First-principles data

Calculations on orthorhombic Ta₃VS₁₀ (space group Amm2, orthorhombic) with r2SCAN yield a volume per atom of 28 Å³ per atom.
Calculations on trigonal PbSi₅C₆ (space group P3m1, trigonal) ((101̄0) biaxial strain, ε = -0.8%) with PBEsol yield a volume per atom of 11 Å³ per atom.
With LDA, we obtain for Cd2VAsO7 (space group C2/m) (C2/m order with 100% unlike pairs) a volume per atom of 13 Å³ per atom.
Calculations on orthorhombic Ta₂TiSi₆ (space group C222, orthorhombic) (uniaxial strain ε = -1% along [010]) with MACE-MPA-0 (machine-learned potential) yield a volume per atom of 14 Å³ per atom.
Calculations on orthorhombic ordered Ge₀.₅Si₀.₅O₂ (space group Cmmm, orthorhombic) ((001) biaxial strain, ε = +3%) with PBEsol yield a volume per atom of 9 Å³ per atom.
Calculations on cubic Ca₃Pb (space group Pm3̄m, cubic) (uniaxial strain ε = -0.8% along [001]) with PBE yield a volume per atom of 33 Å³ per atom.
With MACE-MPA-0 (machine-learned potential), we obtain for rhombohedral KBiO₂ (space group R3̄m, rhombohedral) a volume per atom of 18 Å³ per atom. In experiments on KBiO2 (C2/c), the volume is 18.92 Å³/atom (diffraction).
With rev-vdW-DF2, we obtain for 1T-hafnium(IV) selenide (space group P3̄m1, trigonal) a volume per atom of 25 Å³ per atom.
Calculations on orthorhombic TaW (space group Imma, orthorhombic) with PBE yield a volume per atom of 17 Å³ per atom.
With PET-MAD-S 1.6 (machine-learned potential), we obtain for orthorhombic Ca₂PtZn (space group Amm2, orthorhombic) (uniaxial strain ε = -1.6% along [010]) a volume per atom of 24 Å³ per atom.
With PBE+U, we obtain for orthorhombic CsNaCrF₆ (space group Imma, orthorhombic) a volume per atom of 17 Å³ per atom.
Calculations on La2PdCoSi4 (space group Amm2) (at 8 GPa) with MACE-MPA-0 (machine-learned potential) yield a volume per atom of 18 Å³ per atom.